First-principles data

BaMgIn11 (C2/m) / r²SCAN+rVV10 / volume: 27.0 Å³ per atom
BaPt5As (No. 123) / r2SCAN / volume: 18.5 Å³ per atom
ThCr2Si2-type BaNi2As2 / r2SCAN / volume: 20.1 Å³ per atom
skutterudite Ge3Ir2S3 / r²SCAN+rVV10 / volume: 17.9 Å³ per atom
ordered Mg0.25Hg0.25Zn0.5Se (No. 82) / r²SCAN+rVV10 / volume: 24.8 Å³ per atom
ScHf2N2 (Immm) / PBEsol / volume: 13.8 Å³ per atom
TaNb2Au (Ama2) / r2SCAN / volume: 17.7 Å³ per atom
SrBi3 (No. 221) / r2SCAN / volume: 32.2 Å³ per atom
Fe2Pt (No. 139) / r2SCAN / volume: 13.4 Å³ per atom
Sr2TeF2 (No. 139) / r2SCAN / volume: 22.8 Å³ per atom
La12Ni6Hg (No. 204) / r²SCAN+rVV10 / volume: 27.1 Å³ per atom
InAsSe (No. 12) / optB86b-vdW / volume: 26.1 Å³ per atom
Y2Zr2N3 (No. 166) / r2SCAN / volume: 15.4 Å³ per atom
NiIrSi2 (No. 26) / r2SCAN / volume: 13.1 Å³ per atom
post-perovskite calcium iridate / r2SCAN / volume: 11.3 Å³ per atom; vs experimental value: volume 11.34 Å³/atom (diffraction)
NdNiGa (No. 62) / r2SCAN / volume: 18.9 Å³ per atom
Pd2Se3 (Pmmn) / r²SCAN+rVV10 / volume: 23.7 Å³ per atom
KGd(CO3)2 (P3m1) / r2SCAN / volume: 13.1 Å³ per atom
YTaN3 (No. 14) / r2SCAN / volume: 12.7 Å³ per atom
PbSnS3 (Pnma) / r²SCAN+rVV10 / volume: 23.5 Å³ per atom
PtSi3P2 (No. 1) / r²SCAN+rVV10 / volume: 17.0 Å³ per atom
HgSiN2 (No. 33) / HSE06 / volume: 12.1 Å³ per atom
Fe5Zn4 (No. 139) / r2SCAN / volume: 12.5 Å³ per atom
Ti8N5 (No. 166) / r2SCAN / volume: 11.5 Å³ per atom
Eu5Rh2 (No. 15) / r²SCAN+rVV10 / volume: 28.6 Å³ per atom
BiAsO4 (I41/a) / PBE0 / volume: 12.6 Å³ per atom; vs experimental value: volume 12.58 Å³/atom (diffraction)
calcite-type AlBO3 (R-3c) / HSE06 / volume: 7.9 Å³ per atom; vs experimental value: volume 7.91 Å³/atom (diffraction)
ordered Mg0.875Cd0.0625Zn0.0625O (No. 123) / r²SCANh / volume: 9.5 Å³ per atom
Cu3Sn (No. 194) / r2SCAN / volume: 14.1 Å³ per atom; vs experimental value: Cu3Sn (Cmcm): volume 14.28 Å³/atom (293 K, diffraction)
NbPdTe2 (P21/c) / r²SCAN+rVV10 / volume: 24.5 Å³ per atom
Cu3Sn3S8 (No. 166) / r²SCAN+rVV10 / volume: 19.5 Å³ per atom
Zr6PtPb2 (P-62m) / r²SCAN+rVV10 / volume: 22.4 Å³ per atom